DFT results

crystal & symmetry & system & theory & remark & result & measured \\
\hline
Y₃Zn₂Ga₄ & C2/m, no. 12 & Ga-site In (next to 2 Ga and 1 Zn), on 1 of 12 sublattice sites & r²SCAN & - & density of states within about 0.4 eV of the Fermi energy 0.426 states/eV per atom & - \\
ε-tricobalt nitride & - & Co-site Al, on 1 of 18 sublattice sites & PBEsol & - & density of states within about 0.4 eV of the Fermi energy 1.163 states/eV per atom; spin polarization around the Fermi energy -39.18 %; net spin magnetization integrated over the cell 12.18 μB; maximum site-projected spin moment 0.926 μB & - \\
Heusler TiCo2Al & Fm-3m & - & OFR2 & - & density of states within about 0.4 eV of the Fermi energy 0.401 states/eV per atom; spin polarization around the Fermi energy 84.88 %; maximum site-projected spin moment 0.664 μB & ordered moment 0.35 μB (for Co) \\
Ca₅NbN₄F₂ & Amm2, no. 38 & - & r²SCAN & - & density of states within about 0.4 eV of the Fermi energy 0.196 states/eV per atom & - \\
Mg₁₄ZnGa & P6̄m2, no. 187 & - & r2SCAN-L & - & density of states within about 0.4 eV of the Fermi energy 0.364 states/eV per atom & - \\
Sc₃ZrSn₂N₂ & P3m1, no. 156 & neutral vacancy on the N sublattice (next to 3 Sc and 3 Zr), 32-atom simulation cell & HSE06 & - & density of states within about 0.4 eV of the Fermi energy 0.345 states/eV per atom & - \\
HfZr₄TiN₆ & P3m1, no. 156 & N-site Se (site 1 of 6), on 1 of 18 sublattice sites & HSE06 & - & density of states within about 0.4 eV of the Fermi energy 0.276 states/eV per atom & - \\
Mg7In2Ga2 & C2/m & - & rev-vdW-DF2 & - & density of states within about 0.4 eV of the Fermi energy 0.359 states/eV per atom & - \\
pentamolybdenum trisilicide (Mo₅Si₃) & C2/c, no. 15 & - & r2SCAN+D3(BJ) & - & density of states within about 0.4 eV of the Fermi energy 0.596 states/eV per atom & - \\
Mg₂La & P6₃/mmc, no. 194 & neutral vacancy on the Mg sublattice (site 1 of 2), 36-atom simulation cell & rev-vdW-DF2 & - & density of states within about 0.4 eV of the Fermi energy 1.115 states/eV per atom & - \\
Ca₂Pd₂Si & Fdd2, no. 43 & neutral Si-on-Pd antisite, 30-atom simulation cell & optB88-vdW & - & density of states within about 0.4 eV of the Fermi energy 0.403 states/eV per atom & - \\
PdPt₃Cu₄ & Im3̄m, no. 229 & - & r2SCAN+SOC & doubtful: the average over energy may be far from the value at the Fermi level itself, and can even change the other way & density of states within about 0.4 eV of the Fermi energy 1.053 states/eV per atom & - \\
Ir₇Rh & Fm3̄m, no. 225 & Ir-site Au (next to 10 Ir and 2 Rh), on 1 of 28 sublattice sites & HSE06 & - & density of states within about 0.4 eV of the Fermi energy 0.686 states/eV per atom & - \\
La₄Ge₃ & I4̄3d, no. 220 & - & HSE06 & doubtful & density of states within about 0.4 eV of the Fermi energy 0.305 states/eV per atom & - \\
RuPt₆Pd & P4/mmm, no. 123 & - & PBEsol & - & density of states within about 0.4 eV of the Fermi energy 1.409 states/eV per atom & - \\
PdAu₉Ag₂ & P4/mmm, no. 123 & neutral Pd-on-Ag antisite, 24-atom simulation cell & r²SCAN & - & density of states within about 0.4 eV of the Fermi energy 0.293 states/eV per atom & - \\